At the r²SCAN+D3(BJ) level, a 2D sheet of δ-GaSe (P6₃mc, hexagonal) (3 layers) shows a calculated band gap Eg of 1.75 eV. Measurements on GaSe (P63mc) find a band gap of 3.5 eV (film, 1 layer, 77 K, scanning tunnelling spectroscopy).

According to DFT (PBE), a neutral oxygen interstitial in ordered Sb₂Se₁.₅Te₁.₅ (P1, triclinic) (30-atom cell) has a largest displacement of a host atom of 0.637 Å.

At the WC level, ScAlSi2O7 (C2) shows a me* of 1.92 m_0.

At the DFT (PBEsol) level, K2Ag4Cl4IBr (Pm) shows a me* of 0.43 m_0.

According to DFT (PBEsol), a neutral fluorine interstitial in alpha-CaH₂ (24-atom cell, Ca-rich) (remark: doubtful) has an E_form of -3.14 eV.

At the DFT (PBEsol) level, a neutral Ti vacancy in rutile TiO2 (P42/mnm) (24-atom cell) (remark: doubtful: the moment doesn't fit the electron count, so bands are partly filled on this k-mesh) shows a total spin magnetic moment of the cell of 2.2 Bohr magnetons and a maximum local spin moment of 0.294 Bohr magnetons.

According to PET-OMAD-S (machine-learned potential), Ta3Ge5Si (C2) has a volume of 15.6 Å³ per atom.

At the MACE-MPA-0 (machine-learned potential) level, SrBaZr2O6 (P4/mmm) shows a volume of 15.1 Å³ per atom.

At the DFT-LDA level, the (010) facet of SnGeSi₄ (Imm2, orthorhombic) (8.0 Å film, hydrogen-capped) shows a conduction band minimum below the vacuum level of 3.54 eV.

According to WC, TaP2 (I4/mmm) has a density of states within about 0.4 eV of the Fermi energy of 0.374 states/eV per atom.

According to rSCAN, Si₂CGe (R3m, rhombohedral) has a density of states within about 0.4 eV of the Fermi energy of 0.079 states/eV per atom.

According to PBE+D3(BJ), a 2D sheet of MoSeTe (P6₃mc, hexagonal) (1 layer) (remark: doubtful) has a conduction band minimum below the vacuum level of 4.11 eV.